{"formula": "W2PtSe2Te4", "sg": "P3m1", "xc": "rev-vdW-DF2", "formation energy [eV/atom]": -0.06}
{"formula": "Ruddlesden–Popper Sr3Ru2O7", "sg": "I4/mmm", "xc": "PBEsol", "net magnetic moment [μB/atom]": 0.29}
{"formula": "PdSi2", "sg": "P63/mmc", "xc": "PET-OMat-S (machine-learned potential)", "lowest optical phonon at the zone centre (negative if imaginary) [cm⁻¹]": -122.9}
{"formula": "ordered Ge0.5Si0.5O2", "sg": "C2", "case": "+0.8% equibiaxial strain in (001)", "xc": "PBEsol", "calculated smallest direct gap [eV]": 4.332}
{"formula": "Ag3Cu2Cl5", "sg": "C2/m", "case": "-3% equibiaxial strain in (010)", "xc": "r²SCAN", "calculated smallest direct gap [eV]": 0.997}
{"formula": "CdMg3S2Se2", "sg": "Cmm2", "case": "+1.5% equibiaxial strain in (001)", "xc": "PBEsol", "calculated band gap [eV]": 2.11}
{"formula": "Sr2CdWO6", "sg": "Imm2", "xc": "r²SCAN", "lattice constant a [Å]": 5.812, "lattice constant b [Å]": 8.223, "lattice constant c [Å]": 5.837, "density [g/cm³]": 6.756, "mean distance to the nearest neighbour [Å]": 2.101}
{"formula": "SnMoS2Se2", "sg": "P3m1", "case": "-1.6% equibiaxial strain in (0001)", "xc": "PBE+D3(BJ)", "remark": "doubtful: the k-mesh, or the interpolation on it, may be too coarse", "energy relative to the unstrained cell [meV/atom]": 3.970, "mean in-plane stress, positive in tension [GPa]": -1.563}
{"formula": "Ta2Si2CGe3", "sg": "Cmm2", "case": "at 4 GPa", "xc": "LDA", "longest distance from Ge to its first shell of neighbours [Å]": 2.930, "change in volume [%]": -5.008}
{"formula": "PbSbAsO6", "sg": "P312", "case": "+1.2% equibiaxial strain in (0001)", "xc": "PBEsol", "volume [Å³/atom]": 14.0}
{"formula": "HfSnO4", "sg": "Cmmm", "case": "under uniaxial strain of -1.2% in the [001] direction", "xc": "PBEsol", "volume [Å³/atom]": 12.3}
{"formula": "FeMn2Sn2", "sg": "Pnma", "xc": "PBE", "largest spin moment on one atom [μB]": 2.760}
{"formula": "rhombohedral KNbO3", "xc": "PBEsol", "mean electron effective mass [m_e]": 0.65}
{"formula": "WMo3", "sg": "R-3m", "xc": "PBEsol", "density of states within about 0.2 eV of the Fermi level [states/eV per atom]": 0.573, "mean Fermi velocity [10⁵ m/s]": 7.631}
{"formula": "fcc Al", "xc": "PBEsol", "volume [Å³/atom]": 16.2, "measured": "volume 16.60 Å³/atom (diffraction)"}
{"formula": "KLiH2Te2", "sg": "Pm", "xc": "PBE", "density [g/cm³]": 2.911, "mean distance to the nearest neighbour [Å]": 2.026, "lattice constant a [Å]": 4.799, "lattice constant b [Å]": 5.218, "lattice constant c [Å]": 7.157, "β of the conventional cell [°]": 105.2}
{"formula": "Nb3CS2", "sg": "P-3m1", "case": "at 6 GPa", "xc": "PBE", "density of states within about 0.4 eV of the Fermi level [states/eV per atom]": 0.680}
{"formula": "Ba2TiPbO6", "sg": "Amm2", "xc": "LDA+U", "mean electron effective mass [m_e]": 0.42}
{"formula": "CdZn5O6", "sg": "P3m1", "xc": "r2SCAN+rVV10", "volume [Å³/atom]": 12.3}
{"formula": "ordered W0.5Mo0.5Te2", "case": "freestanding sheet", "xc": "r²SCAN", "ionization energy [eV]": 4.95}
{"formula": "MgZn3O4", "sg": "R3m", "xc": "SevenNet-0 (machine-learned potential)", "volume [Å³/atom]": 12.4}
{"formula": "BN", "case": "freestanding sheet, biaxial in-plane strain ε = +1.6%", "xc": "PBE", "energy relative to the unstrained cell [meV/atom]": 14.64, "mean in-plane stress, positive in tension [N/m]": 5.181}
{"formula": "SrBiSbO6", "sg": "P312", "case": "at 5 GPa", "xc": "PBE+D3", "mean electron effective mass [m_e]": 0.41}
{"formula": "ordered Ta0.5Nb0.5Sb", "sg": "Cc", "xc": "PET-OMat-S+D3(BJ) (machine-learned potential)", "shear modulus (Hill average) [GPa]": 65.45, "Young's modulus (Hill average) [GPa]": 170.3, "highest zone-centre vibration of the computed cell [cm⁻¹]": 258.8, "energy relative to the Pc order [meV/atom]": -0.524, "Poisson's ratio (Hill average)": 0.301, "longitudinal speed of sound in a polycrystal [km/s]": 4.718}
{"formula": "PtTe2", "case": "sheet", "xc": "optB88-vdW", "electron affinity [eV]": 4.13}
{"formula": "TiAl3N4", "sg": "Pm", "xc": "MACE-MPA-0 (machine-learned potential)", "formation energy [eV/atom]": -1.40}
{"formula": "TaNb2W3C5", "sg": "Cm", "case": "-1% biaxial strain in the (010) plane", "xc": "MACE-MPA-0 (machine-learned potential)", "energy relative to the unstrained cell [meV/atom]": 3.364, "mean in-plane stress, positive in tension [GPa]": -4.620}
{"formula": "LuFeCrO4", "sg": "R3m", "xc": "MS2", "remark": "doubtful: it includes the strain energy of another functional's geometry", "formation energy [eV/atom]": -2.39}
{"formula": "Mg2ZnO3", "sg": "P-3m1", "case": "+1% equibiaxial strain in (11-20)", "xc": "PET-MAD-S 1.6 (machine-learned potential)", "volume [Å³/atom]": 9.6}
{"formula": "ordered Zn0.875Hg0.125S", "sg": "P3m1", "xc": "MACE-MPA-0 (machine-learned potential)", "bulk modulus [GPa]": 67}
{"formula": "FeAlO3", "sg": "R-3", "xc": "PBE", "net magnetic moment [μB/atom]": 0.00, "measured": "FeAlO3 (orthorhombic, Pna21): saturation moment per atom 0.08 μB (powder, approximate, spontaneous magnetization per Fe)"}
{"formula": "IrCuAl2", "sg": "P4/mmm", "case": "using the CoCuAl2 cell parameters", "xc": "PBEsol", "density of states within about 0.2 eV of the Fermi level [states/eV per atom]": 0.235, "mean Fermi velocity [10⁵ m/s]": 7.779}